Computed values

DFT-PBEsol run on cubic perovskite CsCaF3 in Pm-3m, +2.25% shear strain between [110] and [001] finished: strain energy per atom = 0.692 meV/atom, stress in shear = 0.528 GPa
PET-MAD-S 1.6 (machine-learned potential) run on moissanite-6H (silicon carbide), P63mc starting geometry (form 2) finished: relative total energy (R3m phase taken as zero) = -0.36 meV/atom
DFT (LDA) run on TaVSe4 in P-6m2, #187 finished: magnetic moment = 0.12 μB per atom
PBE+D3(BJ) run on PtSSe in P3m1, #156, -2% strain applied along the [1-100] axis finished: average lateral strain = 0.882 %
PET-OMAD-S+D3(BJ) (machine-learned potential) run on Sn2TiZrBa4O12 in I4/mmm, #139 finished: V/N = 13.5 Å³ per atom
PET-OMAD-S+D3(BJ) (machine-learned potential) run on GaInS2 in P-3m1, #164 finished: frequency of the lowest Γ-point optical mode (negative values denote imaginary frequencies) = 16.09 1/cm
DFT (r2SCAN) run on BN in Fm-3m finished: D_calc = 3.868 g/cm³, mean nearest-neighbour distance = 1.747 angstrom, lattice parameter a = 3.493 angstrom, average nearest-neighbor distance at the 6-coordinate B site = 1.747 angstrom; vs experimental value: BN (cubic, zincblende, F-43m): density = 3.48 g/cm³ (theoretical density)
rSCAN run on PdRb2C2 in P-3m1, #164 finished: theoretical min. direct gap = 1.687 eV; vs experimental value: smallest direct gap = 2.77 eV (powder, diffuse reflectance)
DFT (r2SCAN) run on Cu6STe5 in Pmm2, #25, ε_biax = +1% in the (001) plane finished: density of states within about 0.4 eV of the Fermi energy = 0.486 states/eV per atom
PET-MAD-S 1.6 (machine-learned potential) run on SrNaP in P-62m, #189, ε_biax = -1% in the (0001) plane finished: strain energy per atom = 1.340 meV/atom, mean in-plane stress (negative in compression) = -0.861 GPa
DFT (r2SCAN) run on Pd3TaTi2Ge3 in Amm2, #38 finished: density of states within about 0.2 eV of the Fermi energy = 0.447 states/eV per atom
DFT-PBEsol run on titanium nitride finished: compression modulus = 301 GPa; vs experimental value: bulk modulus = 282 GPa (powder, radial X-ray diffraction in a diamond-anvil cell at 54.7 degrees)
DFT-PBEsol run on Ag3PS4 in Pmn21, +3.6% biaxial strain in the (001) plane finished: direction-averaged hole mass mh (harmonic mean) = 1.140 m₀, strain energy per atom = 12.59 meV/atom, mean in-plane stress (negative in compression) = 2.986 GPa
DFT-PBEsol run on D019 GaTi3, ε_biax = -0.75% in the (0001) plane finished: frequency of the lowest Γ-point optical mode (negative values denote imaginary frequencies) = 135.7 1/cm
PBE+SOC run on GaGe in I-4m2, #119 finished: density of states within about 0.2 eV of the Fermi energy = 0.482 states/eV per atom, mean carrier speed at the Fermi energy = 10.87 10⁵ m/s
HSE06@PBE run on AlGa2PAs2 in Pm, #6 finished: theoretical band-gap energy = 1.84 eV